First-principles data

MACE-MPA-0 (machine-learned potential) gives tetragonal HfZr2GeO8 in P-4m2 a V/N of 11.4 Å³ per atom.

r²SCAN gives orthorhombic LaAu in Cmcm a V/N of 27.7 Å³ per atom.

GGA-PBEsol gives orthorhombic Pb3TiZr2O9 in Cmmm (at 6 GPa) a V/N of 13.1 Å³ per atom.

PET-OMat-S (machine-learned potential) gives trigonal ordered Hf0.5Zr0.5Cr2N3 in P3m1 a V/N of 9.9 Å³ per atom.

rev-vdW-DF2 predicts that hexagonal SnHgSe2 in P-6m2 has a V/N of 33.4 Å³ per atom.

r²SCAN predicts that InGeSbTe4 in I-4m2 (at 8 GPa) has a V/N of 27.3 Å³ per atom.

RPBE predicts that monoclinic ordered LiGa0.5Al0.5O2 in C2/m has a V/N of 9.1 Å³ per atom.

r²SCAN+D3(BJ) predicts that Na4SSe in P4/mmm has a V/N of 23.9 Å³ per atom.

PBE+U gives orthorhombic RbCdVF6 in Imma a V/N of 17.9 Å³ per atom.

SevenNet-0 (machine-learned potential) gives HfTi2N3 in Immm a V/N of 10.4 Å³ per atom.

PET-OMAD-S (machine-learned potential) predicts that cubic HfW in Pm-3m ((110) plane strained biaxially by +0.8%) has a V/N of 18.0 Å³ per atom.

DFT-LDA gives In4O3 in P21/m a V/N of 16.3 Å³ per atom.

SCAN gives YNbO4 in P-4m2 (at 10 GPa) a V/N of 11.0 Å³ per atom. As measured, YNbO4 (C2/c) at ambient pressure has a volume of 12.22 Å³/atom (diffraction).

GGA-PBEsol predicts that cubic NaLi2Sb in Fm-3m has a V/N of 19.6 Å³ per atom.

GGA-PBE gives 15R-zinc sulphide (starting from R3m structure 2) a V/N of 20.2 Å³ per atom. Experiment gives it a volume of 19.85 Å³/atom (15-layer polytype, diffraction).

PET-OMat-S+D3(BJ) (machine-learned potential) gives Al2PAs in Pm (-0.8% uniaxial strain along [010]) a V/N of 21.4 Å³ per atom.

GGA-PBEsol gives SrHfZn4Sb4 in P2/m a V/N of 23.1 Å³ per atom.

GGA-PBE gives orthorhombic vanadium pentasulfide in Cmmm (at 0.5 GPa) a V/N of 21.8 Å³ per atom.

GGA-PBE predicts that tetragonal ordered Sc0.5Al0.5N in P4/mmm ((110) plane strained biaxially by -0.8%) has a V/N of 10.1 Å³ per atom.

GGA-PBEsol predicts that orthorhombic ordered Sr1.5Ca1.5AuHg in Amm2 ((001) plane strained biaxially by +1%) has a V/N of 30.6 Å³ per atom.

PET-OMat-S (machine-learned potential) predicts that cubic ordered Mg0.75Zn0.25O in Pm-3m (+0.5% strain applied along the [110] axis) has a V/N of 9.8 Å³ per atom.

PET-MAD-S 1.6 (machine-learned potential) gives 2H-aluminum nitride (+2% strain applied along the [0001] axis) a V/N of 10.5 Å³ per atom. Experimentally, unstrained AlN (P63mc) has a volume of 10.43 Å³/atom (diffraction).

GGA-PBEsol gives hexagonal AgAuGa2O4 in P-6m2 a V/N of 11.9 Å³ per atom.

PET-OMat-S (machine-learned potential) gives monoclinic TaVMoO8 in Cm a V/N of 13.8 Å³ per atom.